We ran HSE06 on MoSe4W [P-6m2] and found that its calculated widest DOS gap near the Fermi level EF is 1.361 eV and its calculated gap between the highest occupied and lowest unoccupied levels is 1.361 eV. Experimentally, Mo0.5W0.5Se2 (monolayer, P63/mmc) has an optical gap of 1.63 eV (monolayer, 12 K, photoluminescence). When the neutral cadmium vacancy (V_Cd) in CdMgO6Sn2 [R3] (supercell of 40 atoms) is calculated with GGA-PBEsol, the calculated widest DOS gap near the Fermi level EF is 1.865 eV and the calculated gap between the highest occupied and lowest unoccupied levels is 0.000 eV. When a cadmium dopant on a copper site (Cd_Cu) in CuKS3Zr [Cmcm] (1 of 6 replaced) is calculated with GGA-PBE, the calculated widest DOS gap near the Fermi level EF is 0.795 eV and the calculated gap between the highest occupied and lowest unoccupied levels is 0.000 eV. As measured, undoped CuKS3Zr (Cmcm) has a band gap of 1.4 eV (powder, diffuse reflectance). We ran HSE06@PBE on GaP and found that its calculated widest DOS gap near the Fermi level EF is 2.328 eV and its calculated gap between the highest occupied and lowest unoccupied levels is 2.328 eV. In the lab, it shows a band gap of 2.26 eV (300 K). We ran r²SCAN+D3(BJ) on GaInSSe [P3m1] and found that its calculated widest DOS gap near the Fermi level EF is 1.074 eV and its calculated gap between the highest occupied and lowest unoccupied levels is 1.074 eV. We ran HSE06 on a tin dopant on an arsenic site (Sn_As) in Al4AsP3 [I-42m] (doped at 1 in 4, biaxially strained by -0.5% in the (001) plane) and found that its calculated widest DOS gap near the Fermi level EF is 0.436 eV, its calculated gap between the highest occupied and lowest unoccupied levels is 0.000 eV and its largest on-site spin moment is 0.403 μ_B. We ran GGA-PBEsol on a fluorine dopant on an oxygen site (F_O) (next to 3 In and 1 Mg) in CdIn4MgO8 [F-43m] (dopant: F, 12.5%) and found that its calculated widest DOS gap near the Fermi level EF is 0.966 eV and its calculated gap between the highest occupied and lowest unoccupied levels is 0.000 eV. When the neutral nitrogen vacancy (V_N) (site 2 of 3) in Al2GaN3 [Cmc21] (supercell of 48 atoms) is calculated with HSE06@PBE, the calculated widest DOS gap near the Fermi level EF is 2.717 eV, the calculated gap between the highest occupied and lowest unoccupied levels is 0.950 eV, the net spin magnetic moment per cell is 1 μ_B and the largest on-site spin moment is 0.134 μ_B. Measurements on Al2GaN3 (alloy, P63mc) find a band gap of 4.87 eV (film, optical transmittance and reflectance). When GaAlS3 [R-3] is calculated with r²SCAN, the calculated widest DOS gap near the Fermi level EF is 2.063 eV and the calculated gap between the highest occupied and lowest unoccupied levels is 2.063 eV. When a neutral Si-on-Ge antisite (site 1 of 3) in Ge3Si3N8 [Pm] (28-atom cell) is calculated with GGA-PBEsol, the calculated widest DOS gap near the Fermi level EF is 3.415 eV and the calculated gap between the highest occupied and lowest unoccupied levels is 3.415 eV. When an yttrium dopant on a gadolinium site (Y_Gd) in B3GdO6 [C2/c] (1 of 4 replaced) is calculated with HSE06, the calculated widest DOS gap near the Fermi level EF is 7.492 eV, the calculated gap between the highest occupied and lowest unoccupied levels is 7.492 eV, the net spin magnetic moment per cell is 21 μ_B and the largest on-site spin moment is 6.848 μ_B. We ran HSE06@PBE on MoS3SeW [P3m1] and found that its calculated widest DOS gap near the Fermi level EF is 1.265 eV and its calculated gap between the highest occupied and lowest unoccupied levels is 1.265 eV.